Ba-Ag-Al compound Ba2AgAl (R3m, rhombohedral) by r²SCAN+rVV10 → V/N 40.8 Å3/atom
WSSe (P63/mmc, hexagonal), statistically disordered mixed crystal by r²SCAN+rVV10 → V/N 19.5 Å3/atom
La4NiO8 (Cmmm) by r2SCAN → V/N 13.8 Å3/atom
GaxB1−xN (x = 0.75) (P63mc, hexagonal), statistically disordered mixed crystal by r2SCAN → V/N 9.9 Å3/atom
Ba-Pt-Cu compound Ba2PtCu (R3m, rhombohedral) by r²SCAN+rVV10 → V/N 35.9 Å3/atom
barium bismuth oxide (Ba8Bi4O17) (P1, triclinic) by r2SCAN → V/N 18.3 Å3/atom
SnO (Cmce) by r²SCAN+rVV10 → V/N 17.7 Å3/atom [experiment: SnO (P4/nmm): volume 18.13 Å³/atom (296 K, diffraction)]
Cu2CdGeTe0.4Se3.6 (I-42m), random alloy by r²SCAN+rVV10 → V/N 23.3 Å3/atom